4H-SiC (P63mc), neutral C vacancy (site 2 of 2), 72-atom cell, Si-rich by r²SCAN+rVV10 (remark: doubtful: it includes the strain energy of another functional's geometry) => E_form 4.51 eV
rock-salt zinc oxide (Fm-3m, #225) by GGA-PBE => calculated band-gap energy 0.97 eV; vs experimental value: ZnO (wurtzite, P63mc): band gap 3.37 eV
InGa2AlO6 (R3), neutral O vacancy (site 2 of 2), 40-atom cell, from the pure elements by GGA-PBEsol => E_form 5.03 eV
ZrHfCN (R3m, #160), Ti replacing Zr (Ti_Zr), substitution level 1/7 by r2SCAN meta-GGA => substitution energy E_sub 0.44 eV
InCuSeS (Cc, #9) by GGA-PBE => calculated band-gap energy 0.15 eV; vs experimental value: InCuSeS (alloy, I-42d): band gap 1.2 eV
Bi4SeS (P-3m1, #164), Te replacing S (Te_S), substitution level 1/6 by PBE+D3 (remark: doubtful: it includes the strain energy of another functional's geometry) => substitution energy E_sub 0.28 eV
NiAs-type manganese antimonide(10-10) surface, d_slab = 3.5 Å by GGA-PBE => E_surf 0.72 J m-2
ilmenite NiTiO3 (R-3), (0001) surface, 18.4 Å film by PET-OMat-S (machine-learned potential) => E_surf 1.74 J m-2